We ran DFT (r2SCAN) on PbMgO3 (lead magnesium oxide) (R3c) and found that its net spin moment is 0.00 μB/atom. When Zr3TiPb2N2 (zirconium titanium lead nitride) (P3m1) is calculated with DFT (r2SCAN), the net spin moment is 0.00 μB/atom. When Hf2ZrO (hafnium zirconium oxide) (Cc) is calculated with DFT (r2SCAN), the net spin moment is 0.00 μB/atom. We ran r2SCAN+U on LaCu2O4 (C2/c) (remark: the magnetic order is undecided) and found that its net spin moment is 0.14 μB/atom. We ran DFT (LDA) on CrB-type BaPb and found that its net spin moment is 0.00 μB/atom. When Sr9Ag2Zn4O14 (C2/m) is calculated with hybrid DFT (HSE06), the net spin moment is 0.00 μB/atom. When monoclinic Cr5Te8 is calculated with DFT (r2SCAN), the net spin moment is 1.12 μB/atom. In experiments on CrTe1.6 (alloy, C2/m), the saturation moment per atom is 0.9231 μB (saturation magnetization). We ran DFT (r2SCAN) on S4Se4SiV4 (F-43m) (remark: the magnetic order is undecided) and found that its net spin moment is 0.00 μB/atom.